Calculated properties

- germanium [Cmcm]: LAK theoretical lowest direct band-gap energy E$_{dir}$ 0.692 eV
- Al3As2Sb [P3m1], +0.75% uniaxial strain along [1-100]: PBE0@PBE theoretical lowest direct band-gap energy E$_{dir}$ 1.642 eV
- ordered CaTe$_{0.75}$Se$_{0.25}$ [Pm$\bar{3}$m]: PBE0@PBE theoretical lowest direct band-gap energy E$_{dir}$ 3.126 eV
- wurtzite indium phosphide, +6.75% [11$\bar{2}$0]/[1$\bar{1}$00] shear strain: LDA (remark: doubtful: the gap is so narrow that the bands may be crossed or inverted) theoretical lowest direct band-gap energy E$_{dir}$ 0.067 eV; vs experiment: InP (P63mc): band gap = 1.42 eV (nanostructure, 300 K, photoluminescence)
- InAlN2 [P-6m2], on the lattice of GaAlN2: HSE06@PBE theoretical lowest direct band-gap energy E$_{dir}$ 3.365 eV; vs experiment: Al0.5In0.5N (alloy, wurtzite, P63mc): optical gap = 2.56 eV (film, sputtered on sapphire, degenerate n-type 10^20-10^21 cm-3, Burstein-Moss shifted)
- YSc2AlN4 [I4/mmm], +2% uniaxial strain along [100]: PBEsol theoretical lowest direct band-gap energy E$_{dir}$ 0.249 eV
- Cd$_{4}$SiS$_{6}$ [Cc], +3.6% [010]/[100] shear strain: vdW-DF-cx theoretical lowest direct band-gap energy E$_{dir}$ 1.452 eV; vs experiment: unstrained Cd4SiS6 (monoclinic, Cc): band gap = 2.75 eV
- ordered CdS$_{0.5}$Se$_{0.5}$ [P3m1], +3% strain applied along the [0001] axis: HSE06 theoretical lowest direct band-gap energy E$_{dir}$ 1.214 eV
- 8H-ZnS [P63mc]: PBEsol theoretical lowest direct band-gap energy E$_{dir}$ 2.102 eV; vs experiment: band gap = 3.83 eV (8H)
- zinc blende magnesium oxide: PBE0 theoretical lowest direct band-gap energy E$_{dir}$ 5.903 eV; vs experiment: MgO (Fm-3m): band gap = 7.8 eV (direct)
- SnPt$_{2}$S$_{6}$ (tin platinum sulfide) [P$\bar{3}$1m], -2% biaxial strain parallel to (0001): PBE+D3(BJ) theoretical lowest direct band-gap energy E$_{dir}$ 1.265 eV
- ordered Sc$_{0.25}$In$_{0.25}$Al$_{0.25}$Ga$_{0.25}$N [P2/m]: WC theoretical lowest direct band-gap energy E$_{dir}$ 0.957 eV
- BiYO$_{2}$Te [I4mm], +2.4% strain applied along the [100] axis: HSE06@PBE theoretical lowest direct band-gap energy E$_{dir}$ 1.939 eV
- InGa$_{2}$As$_{3}$ (indium gallium arsenide) [P3m1]: HSE06 theoretical lowest direct band-gap energy E$_{dir}$ 0.717 eV
- wurtzite MgTe [P63mc], +2% biaxial strain in the (0001) plane, other dimensions held: PBE0@PBE theoretical lowest direct band-gap energy E$_{dir}$ 3.567 eV; vs experiment: unstrained MgTe (β, wurtzite, P63mc): band gap = 3.49 eV (direct)
- Cd$_{2}$TiO$_{4}$ (cadmium titanium oxide) [Pbam], at the lattice parameters of Cd$_{2}$SnO$_{4}$: PBE theoretical lowest direct band-gap energy E$_{dir}$ 1.415 eV